DFT (PBEsol) predicts that Cd2 S1 Se1 in Cm has a volume of 26.5 Å³/atom.

rigid-ion Morse (force field) predicts that ilmenite-type CoTiO$_3$ (biaxially strained by -1.5% in the (10$\bar{1}$0) plane) has a volume of 10.4 Å³/atom. As measured, unstrained CoTiO3 (R-3) has a volume of 10.31 Å³/atom (diffraction).